Computed values

Hf2Ti2S7Se (Cm, no. 8) by PET-MAD-S 1.6 (machine-learned potential) => bulk modulus 47 GPa
NbAs (I4_1md, no. 109), at the lattice parameters of NbP by PBEsol => bulk modulus 265 GPa [experimental value: NbAs (tetragonal, I41md): bulk modulus 180 GPa (high-pressure XRD)]